DFT results

Task: estimate the PBEsol0 result for IrNaS2 (space group R3m).
Answer: theoretical band gap 2.64 eV

Task: estimate the DFT (LDA) result for Ba2In6BiSb (space group Amm2).
Answer: theoretical band gap 0.00 eV

Q: What does DFT-r2SCAN give for Au3F2H4K3 (space group Cm)?
A: The theoretical band gap is 3.25 eV.

Q: What does r²SCAN+SOC give for Hg2GeSnBi4 (space group I-4)?
A: The theoretical band gap is 0.00 eV.

Task: estimate the r²SCAN+SOC result for AuCa2Co3 (space group R-3m).
Answer: theoretical band gap 0.00 eV

Task: estimate the DFT-HSE06 result for Ag2LiS4Sb (space group I-4) (ε_[110] = -1%, uniaxial).
Answer: theoretical band gap 1.99 eV

Q: What does PBEsol+D3(BJ)+SOC give for ordered In0.5Ga0.5S0.5Se0.5 (space group R3m) (ε_biax = -3% in the (0001) plane)?
A: The theoretical band gap is 0.85 eV.

Q: What does DFT-HSE06 give for HfTa2W5 (space group P-4m2)?
A: The theoretical band gap is 0.00 eV.

Q: What does SCAN give for Ga3NiSr (space group I4mm)?
A: The theoretical band gap is 0.00 eV.

Task: estimate the HISS result for PbCdSe2 (space group P3m1).
Answer: theoretical band gap 1.51 eV

Q: What does PBEsol+SOC give for CoCs2F6 (space group Fm-3m)?
A: The theoretical band gap is 0.00 eV.

Task: estimate the DFT-r2SCAN result for InB3P2Sb2 (space group C2).
Answer: theoretical band gap 0.16 eV

Q: What does N12 give for CInTi2Y (space group P4/mmm)?
A: The theoretical band gap is 0.00 eV.

Task: estimate the DFT-PBEsol result for As4Mg3Rb2Si (space group C222).
Answer: theoretical band gap 0.98 eV

Q: What does DD-RSH-CAM give for LaMgNO (space group Pmc21)?
A: The theoretical band gap is 2.48 eV.

Q: What does GW (G₀W₀@r²SCAN) give for ordered Al2Se1.5S1.5 (space group Cm)?
A: The theoretical band gap is 2.67 eV.

Task: estimate the HSEsol result for AuIrSr4 (space group P4/mmm).
Answer: theoretical band gap 0.00 eV

Q: What does DFT-HSE06 give for Au2HfSc (space group Fm-3m)?
A: The theoretical band gap is 0.00 eV.

Q: What does DFT (LDA) give for Al3Ti (space group Pmmm)?
A: The theoretical band gap is 0.00 eV.
Experimentally, Al3Ti (phase not stated) has a band gap of 0 eV (metallic, no gap).

Q: What does DD-RSH-CAM give for AuClSe (space group P-1)?
A: The theoretical band gap is 1.37 eV.

Task: estimate the MN15-L result for Ag2CdS4Zr (space group I-42m).
Answer: theoretical band gap 1.83 eV

Task: estimate the HISS+SOC result for ordered PbHf0.5Ti0.5O3 (space group Imm2) (under 4 GPa).
Answer: theoretical band gap 3.45 eV

Task: estimate the HSE12 result for N3YZr2 (space group I4/mmm).
Answer: theoretical band gap 0.00 eV

Q: What does DFT (LDA) give for Cl6KMgP (space group P312) (ε_biax = +2.4% in the (10-10) plane)?
A: The theoretical band gap is 3.08 eV.

Task: estimate the HSE06+D3(BJ) result for orthorhombic InS.
Answer: theoretical band gap 1.90 eV
In experiments on InS (Pnnm), the band gap is 1.9 eV (single crystal, 300 K, optical measurements).

Task: estimate the r²SCANh result for Al2As3PSr3 (space group C2) (ε_[100] = -2.4%, uniaxial).
Answer: theoretical band gap 2.10 eV

Task: estimate the DFT (LDA) result for CMgN2 (space group R-3m) (ε_biax = -1% in the (0001) plane).
Answer: theoretical band gap 3.61 eV

Q: What does DFT-PBEsol give for HNaRb2Te (space group P4/mmm)?
A: The theoretical band gap is 1.06 eV.

Task: estimate the HSE06+D3(BJ) result for SnTe4Ti (space group P3m1) (in the ZrSnTe4 lattice).
Answer: theoretical band gap 0.00 eV

Q: What does TM give for O6SeSr3 (space group R-3) (in the Ba3SeO6 lattice)?
A: The theoretical band gap is 2.14 eV.

Q: What does DFT-PBEsol give for Br4InKRb2 (space group P2/m) (ε_[001] = +1%, uniaxial)?
A: The theoretical band gap is 2.93 eV.

Task: estimate the mTASK result for Ag2Ga2STe3 (space group C2) (at 1.5 GPa).
Answer: theoretical band gap 1.52 eV